Benchmark for AgCrS2 (R3m)

### Volume
| source | value | notes |
|---|---|---|
| expt. | 18.11 Å³/atom | diffraction |
| expt. | 17.93 Å³/atom | 4 K, diffraction |
| PW91 | 18.63 Å³/atom | calculated |
| SevenNet-l3i5 (machine-learned potential) | 18.47 Å³/atom | calculated |
| PET-OMat-S (machine-learned potential) | 18.5 Å³/atom | calculated |
| PBE+U | 19.05 Å³/atom | calculated |
| MACE-MPA-0 (machine-learned potential) | 18.76 Å³/atom | calculated |
| PBEsol | 17.42 Å³/atom | calculated |
| SevenNet-0 (machine-learned potential) | 18.54 Å³/atom | calculated |
| r2SCAN | 18.32 Å³/atom | calculated |
| r2SCAN+rVV10 | 18.05 Å³/atom | calculated |
| PBE | 18.44 Å³/atom | calculated |